[PBEsol+U+V (U and V by linear response)] orthorhombic chromium vanadate, element: Cr: PBEsol+U+V band gap = 3.73 eV; vs expt.: optical gap = 2.62 eV (from a Tauc plot for direct transitions, at room temperature, by optical absorption, on a pressed polycrystalline pellet)